aluminium monotelluride [P63/mmc] | rev-vdW-DF2 | net magnetic moment μ 0.0 μB per atom
C40 VGe2 [P6422] | DFT-r2SCAN | E_form -0.1 eV atom⁻¹
V7CrLa8O32 [P1] | DFT-HSE06 | E_form -3.1 eV atom⁻¹
BeNb2Ge [Amm2] | DFT-r2SCAN | G 119 GPa | Young's modulus 294 GPa
VCrAlC [P-3m1], (10-11) surface | DFT-r2SCAN | E_surf 2.2 J/m^2
Ba2Sr(BO3)2 [C2/m] | an estimate of Eu²⁺'s light (r²SCAN+U ΔSCF and a learned potential's force constants) | estimated Stokes shift of divalent europium luminescence 0.54 eV | estimated Eu²⁺ emission bandwidth at room temperature 322 meV
MoMg3O6 [R-3] | r²SCAN+rVV10 | B0 150 GPa
LiCaSi2 [Pnma] | DFT-r2SCAN | B0 51 GPa
MgMnSiO4 [Pnma], (100) surface | r²SCAN+U | ionization potential (IP) 4.6 eV
W2AuBiO8 [C2/m], (010) surface | r²SCAN+rVV10 | semilocal EA 2.65 eV | ionization potential (semilocal DFT) 5.16 eV
ZnNi9Sr2 [Cmmm], (101) surface | DFT-r2SCAN | E_surf 1.5 J/m^2
SnGe4Te4Se [R3m], temperature: 1100, phases: melt | r²SCAN+rVV10 | ρ_liq (1100 K, AIMD) 5.10 g/cm3 | atomic diffusivity D_avg (melt, 1100 K, AIMD) 3.2 10⁻⁵ cm²/s | liquid-phase Fermi-level density of states N(EF) at 1100 K from first-principles MD 0.37 per eV and atom
NbHoB4 [P6/mmm] | DFT-r2SCAN | E_form -0.8 eV atom⁻¹
CoPr2N3 [Immm] | r²SCAN+rVV10 (remark: 4f moments left out) | max. atomic moment 1.48 Bohr magnetons | μ_0M_s 0.29 T | absolute value of the spin polarization at EF 71 % | energy by which FM order is favored over the best competing order 11 meV per magnetic atom
VBa4N4 [P-1] | DFT-r2SCAN | calculated energy band gap 0.2 eV
Zr5Ir3 [P6122], (10-12) surface | DFT-r2SCAN | work function Φ 3.4 eV
Cu4Er3Ge4 [Immm] | DFT-r2SCAN | average energy of a set of vacancies 1.77 eV
Tm2TeS2 [Immm] | r²SCAN+rVV10 | G 29 GPa | Young's modulus 74 GPa
ordered In0.875Al0.125Sb3S6 [Cm] | HSE06+D3 | calculated electronic band gap Eg with SOC included 1.90 eV | mass density 4.53 g/cm3 | energy relative to competing phases 117 meV/atom
PtPdTe3 [R-3m], (0001) surface | RPBE | RPBE Ead(OH) 1.32 eV | RPBE Ead(OOH) 4.57 eV | DFT-RPBE adsorption energy of OH relative to that of OOH -3.247 eV
Ti7Fe9O24 [P1], (001) surface, on: cation | r²SCAN+U (remark: with the H2O split) | H2O adsorption energy (ΔE_ads) at a cationic metal or metalloid center -1.38 eV | ΔΔE_ads(CO − H2O) at a metal/metalloid ion site 0.80 eV
YBrF2 [R-3m] | DFT-r2SCAN | mass density 4.74 g/cm3 | energy relative to competing phases 9 meV/atom | crystal binding energy relative to isolated atoms 5.50 eV atom⁻¹
Sc16MnCu32Ga15 [Im-3m] | DFT-r2SCAN | B0 118 GPa
Zn8Te7S [F-43m] | DFT-r2SCAN | mass density 5.49 g/cm3 | energy relative to competing phases 30 meV/atom | crystal binding energy relative to isolated atoms 2.50 eV atom⁻¹